{"compound": "rhombohedral Al2Co3Mo3", "space_group": "R32, no. 155", "method": "MACE-MPA-0 (machine-learned potential)", "lowest optical phonon at the zone centre (negative if imaginary) [cm⁻¹]": 37.85}
{"compound": "orthorhombic scandium digermanide (ScGe2)", "space_group": "Cmcm, no. 63", "system": "-1.6% biaxial strain in the (001) plane", "method": "rev-vdW-DF2", "density of states within about 0.2 eV of the Fermi level [states/eV per atom]": 0.388}
{"compound": "orthorhombic CuPd2Ta", "space_group": "Fmmm, no. 69", "method": "DFT-r2SCAN", "calculated band gap [eV]": 0.00}
{"compound": "Ti3Co3Ge2Si", "space_group": "P-62m", "system": "-2% uniaxial strain along [11-20]", "method": "DFT-PBEsol", "mean transverse strain [%]": 0.619}
{"compound": "monoclinic CdAsP", "space_group": "C2, no. 5", "system": "at 2 GPa", "method": "DFT-r2SCAN", "density of states within about 0.2 eV of the Fermi level [states/eV per atom]": 0.295}
{"compound": "monoclinic Bi2Ba2O7", "space_group": "C2/m, no. 12", "method": "DFT-r2SCAN", "remark": "doubtful", "hole mass (harmonic mean over directions) [m_e]": 2.386}
{"compound": "hexagonal Zn5Mo", "space_group": "P-62m, no. 189", "method": "HISS", "volume [Å³ per atom]": 14.4}
{"compound": "TaV3Cu2", "space_group": "C2/m", "method": "PET-OMAD-S (machine-learned potential)", "formation energy [eV per atom]": 0.07}
{"compound": "orthorhombic Ti2Br5F", "space_group": "Amm2, no. 38", "method": "rVV10", "formation energy [eV per atom]": -1.79}
{"compound": "cubic Y4NO3", "space_group": "Pm-3m, no. 221", "method": "DFT (LDA)", "density of states within about 0.2 eV of the Fermi level [states/eV per atom]": 0.286}
{"compound": "La2YIn3S6", "space_group": "C2/m", "system": "+2.25% biaxial strain in the (010) plane, other dimensions held", "method": "PET-OMat-S (machine-learned potential)", "energy relative to the unstrained cell [meV/atom]": 8.123, "mean in-plane stress, positive in tension [GPa]": 1.937}
{"compound": "monoclinic ordered AgAl0.5In0.5STe", "space_group": "C2, no. 5", "method": "DFT-PBEsol", "mean electron effective mass [electron masses]": 0.10}
{"compound": "Li8Hg", "space_group": "I4/mmm", "method": "DFT-r2SCAN", "formation energy [eV per atom]": -0.14}
{"compound": "tetragonal NbTaZrSb", "space_group": "I4/mmm, no. 139", "method": "HISS", "calculated band gap [eV]": 0.00}
{"compound": "HfMnCoRh", "space_group": "F-43m", "method": "PET-OMat-S (machine-learned potential)", "bulk modulus [GPa]": 150}
{"compound": "tetragonal Ga3Ni4MgCa2", "space_group": "P-4m2, no. 115", "method": "SevenNet-0 (machine-learned potential)", "remark": "without LO-TO splitting", "highest zone-center phonon frequency [cm⁻¹]": 293}
{"compound": "monoclinic Cd4Al2Sr3", "space_group": "C2/m, no. 12", "method": "DFT (LDA)", "density of states within about 0.2 eV of the Fermi level [states/eV per atom]": 0.503}
{"compound": "FeI3", "space_group": "C2/m", "method": "DFT-r2SCAN", "largest spin moment on one atom [μB]": 3.853}
{"compound": "tetragonal AlRhMo2", "space_group": "P4/mmm, no. 123", "method": "MACE-MPA-0 (machine-learned potential)", "bulk modulus [GPa]": 234}
{"compound": "monoclinic platinum silicide (PtSi)", "space_group": "C2/m, no. 12", "method": "PET-OMAD-S (machine-learned potential)", "volume [Å³ per atom]": 15.6, "observed": "PtSi (Pnma): volume = 14.95 Å³/atom (diffraction)"}
{"compound": "triclinic C10H15N3S8", "space_group": "P1, no. 1", "method": "DD-RSH-CAM", "calculated band gap [eV]": 3.96}
{"compound": "rhombohedral Sc6CSb", "space_group": "R-3, no. 148", "method": "DFT-HSE06", "density of states within about 0.2 eV of the Fermi level [states/eV per atom]": 0.853}
{"compound": "orthorhombic Bi2PdBa", "space_group": "Cmcm, no. 63", "method": "PET-OMat-S (machine-learned potential)", "lowest optical phonon at the zone centre (negative if imaginary) [cm⁻¹]": 11.29}
{"compound": "monoclinic C8H4N2S2", "space_group": "P2_1/c, no. 14", "system": "at 6 GPa", "method": "rVV10", "remark": "without LO-TO splitting", "highest zone-center phonon frequency [cm⁻¹]": 3177}